Calculated properties

PBEsol gives defect chalcopyrite HgGa2S4 (I-4) a mean atomic volume of 22 Å³ per atom. Experiment gives HgGa2S4 (I-4) a volume of 22.21 Å³/atom (diffraction).
EAM (force field) gives α-zirconium (P6$_3$/mmc) a mean atomic volume of 23 Å³ per atom. Experimentally, it has a volume of 23.28 Å³/atom (diffraction).
MACE-MPA-0 (machine-learned potential) gives CoNi$_3$Al$_8$ (C2/m) a mean atomic volume of 15 Å³ per atom.
r2SCAN predicts that Hf$_3$Zr$_3$AlSn (R$\bar{3}$) (2:2 superlattice) has a mean atomic volume of 21 Å³ per atom.
PBEsol gives TiCrNi2Sb2 (R3m) a mean atomic volume of 17 Å³ per atom.
rev-vdW-DF2 gives SnGe$_3$Se$_2$S$_2$ (Pm) a mean atomic volume of 23 Å³ per atom.
LDA gives Cd$_2$Zn$_2$TeSe$_2$S (R3m) (2:2 superlattice) a mean atomic volume of 25 Å³ per atom.
PBEsol gives Co$_2$Pd$_2$BiSbAs$_2$ (Pmm2) (2:2 superlattice) a mean atomic volume of 17 Å³ per atom.
PBEsol gives LaScTaNbO$_8$ (P1) (2:2 superlattice) a mean atomic volume of 12 Å³ per atom.
r2SCAN gives InGaSb2 (C222) a mean atomic volume of 26 Å³ per atom.
PET-OMAD-S (machine-learned potential) predicts that wurtzite AlN (P63mc) has a mean atomic volume of 10 Å³ per atom. In the lab, it shows a volume of 10.43 Å³/atom (diffraction).
PBE+D3(BJ) predicts that TaWSe$_4$ (P$\bar{6}$m2) has a mean atomic volume of 21 Å³ per atom.
PBEsol predicts that Nb$_2$CO (R$\bar{3}$m) has a mean atomic volume of 11 Å³ per atom.
PET-MAD-S 1.6 (machine-learned potential) gives Mg$_3$Zn$_3$SSe$_5$ (Cm) (2:2 superlattice) a mean atomic volume of 24 Å³ per atom.
MACE-MPA-0+D3(BJ) (machine-learned potential) predicts that CsRbO2 (Pmmn) (1 + 1 superlattice) has a mean atomic volume of 25 Å³ per atom.
PBE gives HfZrN2 (P-6m2) a mean atomic volume of 12 Å³ per atom.
SevenNet-0 (machine-learned potential) gives ZrRu3C (Pm-3m) a mean atomic volume of 14 Å³ per atom.
PET-OMat-S (machine-learned potential) gives PtNiGe$_2$ (Pmc2$_1$) a mean atomic volume of 15 Å³ per atom.
PET-OMat-S (machine-learned potential) predicts that CoRh (P4/nmm) (4:4 superlattice) has a mean atomic volume of 13 Å³ per atom.
AM05 predicts that ZrTiNbN$_3$ (P3m1) has a mean atomic volume of 11 Å³ per atom.
optB86b-vdW predicts that CdZn3SeSTe2 (No. 156) (superlattice with 2/2 periodicity) has a mean atomic volume of 26 Å³ per atom.
optB88-vdW gives Th$_2$N$_2$BrCl (P4mm) (1:1 superlattice) a mean atomic volume of 20 Å³ per atom.
r2SCAN gives Sr6SnGeO2 (Pmma) (2 + 2 superlattice) a mean atomic volume of 26 Å³ per atom.
PBEsol gives Pb$_2$SeTe (R$\bar{3}$m) a mean atomic volume of 31 Å³ per atom.